With DFT-HSE06, we obtain for ZrNb2Si2C5 in P3m1 a heat of formation of -0.03 eV/atom.

Calculations on Ti7GaN2 in Fm-3m with SevenNet-0 (machine-learned potential) yield a Hill shear modulus of 53.53 GPa, an isotropic Young's modulus in the Voigt–Reuss–Hill (VRH) scheme of 140.4 GPa, an elastic constant C11 of 202.8 GPa, an elastic constant C12 of 84.56 GPa, an elastic constant C44 of 50.09 GPa and a VRH Poisson's ratio of 0.311.

With DFT-r2SCAN, we obtain for Ca3MgCu2 in P4/mmm (-1% biaxial strain in the (100) plane) a density of electronic states g(E) within roughly 0.2 eV on either side of the Fermi level of 0.785 states/eV per atom.

With DFT-r2SCAN, we obtain for N2 O1 Sc1 Ta1 in Fmm2 a V/N of 12.7 Å³/atom.

Calculations on Al1 As1 Ga6 Sb6 in Imm2 (+1% uniaxial strain along [100], other dimensions held) with DFT-r2SCAN yield a calculated VBM–CBM gap of 0.57 eV.

Calculations on Ag1 Co3 Nb1 Ni1 in R3m (+1.5% biaxial strain in the (0001) plane) with r²SCAN+SOC yield a density of electronic states g(E) within roughly 0.2 eV on either side of the Fermi level of 0.858 states/eV per atom, a highest spin moment of any atom of 1.637 μB and a maximum absolute site-resolved orbital moment m_orb of 0.069 μB.

With PET-OMat-S (machine-learned potential), we obtain for Ga4 Hg1 P4 Te1 in R3m (-1.2% biaxial strain in the (0001) plane) an elastic strain energy of 2.696 meV/atom and a mean biaxial stress (tension positive) of -1.561 GPa.

With DFT-r2SCAN, we obtain for Al2 In2 La1 in I4/mmm a ρ_calc of 5.766 g cm⁻³, a mean NN distance of 2.903 Å, an a of 4.535 Å, a c of 11.83 Å and an average In-site bond length (5 nearest neighbors) of 2.761 Å.

Calculations on Cr1 Ir1 Ta2 in P4/mmm (-1.2% biaxial strain in the (001) plane) with r²SCAN-L yield a V/N of 15.4 Å³/atom.

Calculations on Lu1 Nb1 O4 in F-43m with BEEF-vdW yield a m_e* of 0.76 m₀.

With DFT-r2SCAN, we obtain for zincblende GaN in F-43m a V/N of 11.4 Å³/atom. As measured, GaN (P63mc) has a volume of 11.52 Å³/atom (diffraction).

Calculations on LuPd2Sn in Fm-3m with DFT-r2SCAN yield a room-temperature resistivity of 43.6 uOhm cm. When it is measured, the resistivity is 64.4 μΩ cm (polycrystal, 300 K, ac van der Pauw four-probe).

Calculations on RbLaSSe in R3m with EV93 yield an orientationally averaged effective hole mass (harmonic average) of 0.932 m₀.

With PET-OMat-S (machine-learned potential), we obtain for Au1 Ti1 Zr1 in I4mm a V/N of 19.2 Å³/atom.

Calculations on Pd2 Zn3 Zr1 in P4mm with DFT-r2SCAN (remark: without LO-TO splitting) yield a highest Γ-point phonon frequency of 196 cm-1.

With DFT-PBEsol, we obtain for Au3 Se2 Ta1 Te2 in Cmm2 a V/N of 28.4 Å³/atom.

With DFT (LDA), we obtain for Mo2 Pt1 W1 in P4/mmm an elastic constant C13 of 263.7 GPa, an elastic constant C33 of 409.9 GPa, an elastic constant C44 of 201.8 GPa, a VRH Poisson's ratio of 0.312, a speed of sound (longitudinal, polycrystalline) of 5.581 km/s and a polycrystalline shear wave velocity of 2.917 km/s.

Calculations on Cd1 La2 O2 in I4/mmm (on the lattice of La2ZnO2) with DFT-r2SCAN yield a density of electronic states g(E) within roughly 0.2 eV on either side of the Fermi level of 0.518 states/eV per atom.

With HSEsol, we obtain for Al1 In3 Sb2 Te6 in C2/m a V/N of 29.8 Å³/atom.

Calculations on MgHg3O4 in Cmcm with MACE-MPA-0 (machine-learned potential) (remark: doubtful: it relaxed to a cell whose proportions differ from the given one's by over 8%) yield a bulk elastic modulus of 77 GPa.

Calculations on Al4 As3 P1 in Amm2 (at 2 GPa) with DFT-HSE06 yield a calculated VBM–CBM gap of 1.94 eV.

With MEAM (force field), we obtain for D022 VNi3 (-0.8% uniaxial strain along [001]) a wavenumber of the lowest-lying optical phonon at the Brillouin zone centre (negative if imaginary) of 148.0 cm-1.

With HSE06+BSE, we obtain for B3 Ca5 F1 O9 in Cm (+1.5% uniaxial strain along [010]) a refractive index n at 589 nm with electron-hole interaction of 1.750.

With SevenNet-0 (machine-learned potential), we obtain for Pb1 Si1 Ti10 in C2/m (remark: doubtful: it relaxed to a cell whose proportions differ from the given one's by over 8%) a wavenumber of the lowest-lying optical phonon at the Brillouin zone centre (negative if imaginary) of 70.21 cm-1.